tetragonal Pd$_2$BaPGe (space group P4mm, no. 99); PET-MAD-S 1.6 (machine-learned potential) (remark: without LO-TO splitting); highest optical phonon frequency at Γ 229 1/cm
tetragonal TiBaO$_3$ (space group P4mm, no. 99); DFT-PBE (remark: without LO-TO splitting); highest optical phonon frequency at Γ 573 1/cm; vs measured: highest zone-centre phonon 515 cm⁻¹ (single crystal, Raman)
trigonal Ga$_2$Tl$_2$Se$_3$Te (space group P3m1, no. 156); PBE+D3(BJ); formation energy from the elements -0.24 eV atom⁻¹
half-Heusler BiNiLu, -0.5% biaxial strain in the (001) plane; DFT-PBE (remark: without LO-TO splitting); highest optical phonon frequency at Γ 172 1/cm
wurtzite MgSe (space group P6$_3$mc, no. 186); DFT-PBE; formation energy from the elements -1.29 eV atom⁻¹; vs measured: MgSe (phase not stated): formation enthalpy -65.2 kcal/mol (298 K)
hexagonal PbZr$_2$O$_3$ (space group P$\bar{6}$m2, no. 187); DFT-PBEsol; lattice constant a 3.131 Å; c lattice constant 10.11 Å; calculated density 8.467 g/cm3; average nearest-neighbor distance ⟨d$_{NN}$⟩ 2.324 Å; min. Pb–1NN distance 3.008 Å; longest Pb bond length in the first coordination shell 3.131 Å
trigonal Cd$_2$CaAs$_2$ (space group P$\bar{3}$m1, no. 164); DFT-r2SCAN; calculated density 5.673 g/cm3; average nearest-neighbor distance ⟨d$_{NN}$⟩ 2.782 Å; lattice constant a 4.412 Å; c lattice constant 7.202 Å; mean Cd-site bond distance (CN = 4) 2.747 Å; vs measured: density 5.74 g/cm³ (CaAl2Si2 type, X-ray density, X-ray diffraction), a = 4.391, c = 7.184 Å (diffraction)
Mn2CuCoGe2 (space group P-6m2, #187), uniaxial strain ε = +1.6% along [1-100]; DFT-PBE; magnetic moment per atom 1.01 Bohr magnetons per atom
Si3CGe2 (space group P3m1), -1.5% biaxial strain in the (10-10) plane; GFN1-xTB (tight binding); volume per atom 19.8 Å³ per atom
tetragonal PdIrFe$_2$ (space group P4/mmm, no. 123), -0.8% biaxial strain in the (001) plane; DFT-PBE; highest spin magnetic moment among all atomic sites 2.840 Bohr magnetons; strain energy per atom 1.446 meV atom⁻¹; mean in-plane normal stress in the tension-positive convention -2.088 GPa
rhombohedral Pb$_3$SiS$_8$ (space group R$\bar{3}$m, no. 166); PET-OMAD-S (machine-learned potential); shear modulus (VRH average) 16.82 GPa; modulus of elasticity (Hill average) 43.18 GPa; C11 50.07 GPa; C12 14.69 GPa; C13 25.46 GPa; C33 82.42 GPa
trigonal AlScAg$_2$O$_4$ (space group P$\bar{3}$m1, no. 164); DFT (LDA); directional harmonic mean hole mass ⟨1/m$_h$*⟩⁻¹ 0.781 m0